Simulation summary

According to WC, orthorhombic MgCuSnS4 (Imma) has a DOS near EF (about ±0.4 eV) of 0.654 states/eV per atom. At the DFT (PBEsol) level, MgSc3Au2 (P4/mmm) shows a bulk modulus K of 76 GPa. According to DFT (LDA), a rhombohedral CaScSe2(11-20) slab (R-3m) (3.9 Å slab) has a DOS near EF (about ±0.2 eV) of 0.934 states/eV per atom. At the PET-OMat-S (machine-learned potential) level, orthorhombic Nb4VTl (Amm2) shows an E_form of 0.16 eV per atom. At the SevenNet-0 (machine-learned potential) level, orthorhombic Li12As2BiP (Imm2) shows an E_form of -0.62 eV per atom. According to DFT (r2SCAN), the neutral point defect V(N) (5-fold site) in monoclinic Zr2N2O (C2/m) (relative to the pure elements, supercell of 30 atoms) has an E_f of 4.01 eV. Experimentally, LiMnO2 (Pmmn) has an ordered moment of 3.69 μB (for Mn, at 11 K, by neutron diffraction, on a powder). At the PBEsol+U+SOC level, LiMnO2 (Fddd) shows a highest spin magnetic moment among all atomic sites of 3.769 μB and a maximum absolute site-resolved orbital moment m_orb of 0.003 μB. According to hybrid DFT (HSE06), the point defect Ru(Fe) (3-fold site) in rhombohedral Fe2SnBiO6 (R3) (1/8 substitution) (remark: not the ground state) has a substitutional energy of 2.11 eV. At the hybrid DFT (HSE06) level, the (100) surface of Pd3Ni7 (C2/m) (6.4 Å film) shows a computed band-gap energy of 0.00 eV. According to DFT (PBEsol), the point defect Sb(Si) in tetragonal GdMnSi (P4/nmm) (1/8 substitution) has a DOS near EF (about ±0.4 eV) of 0.831 states/eV per atom, a spin polarisation of the electronic states near the Fermi level of -25.68 %, a M_tot per cell of 74.05 μB and a highest spin magnetic moment among all atomic sites of 7.127 μB. According to DFT (LDA), a monoclinic CuSn2GaO4(100) slab (C2/m) (16.9 Å slab) (remark: doubtful: it includes the strain energy of another functional's geometry) has an E_surf of 0.45 J/m2. At the DFT (PBEsol) level, monoclinic RhAuGa3 (C2/m) shows an E_form of -0.34 eV per atom. According to DFT (r2SCAN), triclinic Mg5Pd4In4 (P-1) has a cell parameter a of 3.456 Å, a lattice constant b of 8.791 Å and a c-axis lattice parameter of 8.791 Å. At the DFT (r2SCAN) level, a neutral Be-on-P antisite (site 2 of 4) in BeP2 (P21/c) (24-atom cell) shows a computed largest Eg near the Fermi energy of 0.204 eV and a computed HOMO-LUMO gap of 0.204 eV. According to MS-PBEl, an orthorhombic NbAu(100) slab (Cmme) (5.4 Å slab) (remark: doubtful: it includes the strain energy of another functional's geometry) has an E_surf of 1.85 J/m2. At the HSE06+BSE level, monoclinic Na2AlF5 (C2/m) shows an Eb^exc of the direct-exciton ground state of 1.935 eV, an E_opt (first bright exciton) of 7.211 eV and a refractive index at λ = 589 nm from the Bethe–Salpeter equation of 1.377. At the rVV10 level, a nanosheet of monoclinic InGa2TeSe2 (Cm) (2-layer stack) (remark: doubtful) shows an electron affinity of 4.51 eV. According to HSEsol, orthorhombic SrMgSn (Pnma) has a computed band-gap energy of 0.00 eV. At the PET-OMat-S (machine-learned potential) level, the point defect Cd(Ir) in L10 VIr (P4/mmm) (1/16 substitution) shows a substitutional energy of 1.78 eV. At the r2SCAN+SOC level, the (100) surface of Ir8Cu (I4/mmm) (16.2 Å film) shows a work function of 4.85 eV. At the PET-OMat-S (machine-learned potential) level, Sc4SbTe2S2 (C2/m) shows a bulk modulus K of 55 GPa. According to OFR2, trigonal CuAs2Se (P3m1) has a DOS near EF (about ±0.2 eV) of 0.413 states/eV per atom and a Fermi-surface average of vF of 5.325 10⁵ m/s. According to optB88-vdW, the (11-20) surface of Mg4PtPdGe2 (P-6m2) (6.6 Å film) (remark: doubtful: it includes the strain energy of another functional's geometry) has an E_surf of 0.84 J/m2. According to PET-MAD-S 1.6 (machine-learned potential), the neutral point defect v(Ir) (site 1 of 2) in hexagonal VMoIr6 (P-6m2) (relative to the pure elements, supercell of 24 atoms) has an E_f of 2.87 eV. According to r2SCAN+rVV10, a tetragonal Tl2MnCl2Br4(101) slab (I4/mmm) (22.8 Å slab) has a highest spin magnetic moment among all atomic sites of 3.095 μB. According to AM05, an orthorhombic ScNiP(010) slab (Pnma) (5.6 Å slab) (remark: doubtful: it includes the strain energy of another functional's geometry) has an E_surf of 2.26 J/m2. According to hybrid DFT (HSE06), tetragonal MoPt2Ag (P4/mmm) has a DOS near EF (about ±0.2 eV) of 0.392 states/eV per atom and a Fermi-surface average of vF of 6.840 10⁵ m/s. According to BEEF-vdW, a trigonal PdNiSn2(10-10) slab (P-3m1) (3.5 Å slab) has a DOS near EF (about ±0.2 eV) of 0.691 states/eV per atom. According to PET-OMat-S (machine-learned potential), the point defect Sn(Pt) in a sheet of PtTe2 (1/12 substitution) has a substitutional energy of 0.56 eV. At the r2SCAN-L level, a tetragonal Ti2InGa(110) slab (P4/mmm) (6.1 Å slab) shows a DOS near EF (about ±0.2 eV) of 1.260 states/eV per atom. At the hybrid DFT (HSE06) level, S substituting for Se in CsCuZnSe2 (Cmme) (25% S) shows a cell parameter a of 6.277 Å, a c-axis lattice parameter of 6.224 Å, an average distance from the dopant site to its 3 nearest neighbors of 2.310 Å and an atomic volume change ΔΩ/Ω0 of -2.404 %. At the DFT (r2SCAN) level, the point defect P(S) in rhombohedral NaHS (R3m) (1/12 substitution) shows a cell parameter a of 4.435 Å, a c-axis lattice parameter of 9.033 Å, a mean distance between the dopant and the closest atom of 1.428 Å and an atomic volume change ΔΩ/Ω0 of 0.872 %.